crystal; space group; theory; result; experiment
orthorhombic calcium chloride (CaCl2); Pca21; r²SCAN+rVV10; "mass density 2.48 g/cm3; cohesive energy of the solid 4.42 eV per atom"; CaCl2 (Pnnm): density 2.15 g/cm³ (given as specific gravity), cohesive energy 296.2 kcal/mol (298 K)
monoclinic NaCaTi2VSiO10; C2; G₀W₀@r²SCAN; "minimum direct gap from r²SCAN-based G₀W₀ 5.00 eV; energy of the minimum direct gap above E_g in r²SCAN-based G₀W₀ 0.07 eV"; -
tetragonal CdGaAlTe4; I-4; DFT (r2SCAN); electronic contribution to the dielectric constant 8.00; -
tetragonal Ba2ZrTiS6; I4/m; HSE06, on the structure from r²SCAN+rVV10; ion-clamped dielectric constant from the HSE06 hybrid functional 9.56; -
cubic LiSr2CuH6; Fm-3m; hybrid DFT (HSE06); theoretical minimum vertical gap between the valence and conduction bands 1.56 eV; -
KCuO; Pnma; DFT (r2SCAN); effective mass of electrons 1.49 m₀; -
trigonal Rh3BeZnSi; P3m1; DFT (r2SCAN); "r2SCAN electron-phonon resistivity at 300 K in the lowest-resistivity direction 3.82 micro-ohm cm; ρ_max/ρ_min over crystal directions in r2SCAN 1.76; r2SCAN electron-phonon resistivity at 77 K in the Ziman approximation 0.53 micro-ohm cm; temperature coefficient of resistivity (TCR) due to electron-phonon scattering at 300 K, calculated with r2SCAN 0.39 % per K; Drude transport lifetime τ_tr at T = 300 K 41.9 fs; Drude plasma frequency calculated with r2SCAN 5.11 eV"; -
rhombohedral Ba2PtGa; R3m; DFT (PBEsol); ΔE_f -0.6 eV per atom; -
tetragonal Li7TlSe2; I4/mmm; r²SCAN+rVV10; "lowest plasma energy ħω_p over all polarisations 0.21 eV; total solar absorptance of a smooth, flat surface 57 %; negative of the ratio of the real to the imaginary part of the permittivity at 633 nm 0.00; R at 633 nm 13 %"; -
tetragonal Pd2ZrTe2; I-42d; r²SCAN+rVV10; net magnetic moment μ 0.0 μB per atom; -
monoclinic BiFeS; P21/c; DFT (r2SCAN); "mass density 8.15 g/cm3; formation energy with respect to competing phases 235 meV per atom; cohesive energy of the solid 3.43 eV per atom; N(E_F) 0.56 per eV per atom"; -
Ta2AlC MAX phase; P63/mmc; r²SCAN+rVV10; "majority-minus-minority spin polarisation of the current 0.0 %; RMS Fermi velocity v_F,rms 6.71 10⁵ m/s; minimum directional plasma frequency 2.45 eV; ρλ product 13.9 10⁻¹⁶ Ω m²; minimum ρλ over the transport axes 10.2 10⁻¹⁶ Ω m²; ρλ along the worst axis 49.5 10⁻¹⁶ Ω m²"; -
monoclinic Tl2HfS3; P21/m; r²SCAN+rVV10, averaged at 300 K; average hole effective mass 0.42 m₀; -
hexagonal BaCdGa; P-6m2; DFT (LDA); net magnetic moment μ 0.0 μB per atom; -
orthorhombic alumina (Al2O3); Cmc21; hybrid DFT (HSE06); net magnetic moment μ 0.0 μB per atom; -
tetragonal barium hydride (BaH2); P42/mnm; r²SCAN+rVV10; net magnetic moment μ 0.0 μB per atom; -
hexagonal HfRh6Si3P; P-6m2; DFT (r2SCAN); theoretical energy band gap 0.0 eV; -
orthorhombic ZrNiPt2; Cmcm; DFT (r2SCAN); net magnetic moment μ 0.0 μB per atom; -
monoclinic WReTe2; Pm; r²SCAN+rVV10; net magnetic moment μ 0.0 μB per atom; -
rhombohedral rubidium iodate (RbIO3); R3m; hybrid DFT (HSE06); theoretical energy band gap 4.0 eV; band gap 4.0 eV (powder)
trigonal TaNbS4; P-3m1; r²SCAN+rVV10; ΔE_f -1.2 eV per atom; -
orthorhombic SrLuCuTe3; Cmcm; DFT (r2SCAN); optical dielectric constant calculated with r2SCAN 8.12; -
rhombohedral LiMoO3; R3c; DFT (r2SCAN); "photon-energy span of the optically clear window above the lowest-lying plasmon mode 1.20 eV; spectral width of the hyperbolic region 0.01 eV; CIELAB chroma C*_ab 42; lightness in CIE L*a*b* colour space 41; redness (a*) 41; CIELAB b* 7"; -
gamma-stannous fluoride; P41212; hybrid DFT (HSE06); theoretical energy band gap 4.2 eV; -
rhombohedral bismuth trifluoride (BiF3); R-3; r²SCAN, of the electrons alone, at long wavelengths; "optical birefringence 0.114; index of refraction 1.755"; BiF3 (phase not stated): refractive index 1.74 (at 589 nm)
trigonal BaAlSnH; P3m1; DFT (r2SCAN); net magnetic moment μ 0.0 μB per atom; -
tetragonal thallium monoselenide; I4/mcm; hybrid DFT (HSE06); theoretical energy band gap 0.5 eV; band gap 0.74 eV (298 K)
orthorhombic Cd3Te3O8Cl2; P21212; r²SCAN+D4; net magnetic moment μ 0.0 μB per atom; -
tetragonal NaCa2MgPd2Cd4; P4/mbm; DFT (r2SCAN); ΔE_f -0.4 eV per atom; -
Cs2SnF4; Cmcm; r²SCAN+rVV10; net magnetic moment μ 0.0 μB per atom; -
monoclinic potassium tetraiodozincate (K2ZnI4); P21; r²SCAN+rVV10; ΔE_f -1.3 eV per atom; -
rhombohedral SrCdHfSnO6; R3; hybrid DFT (HSE06); theoretical energy band gap 4.1 eV; -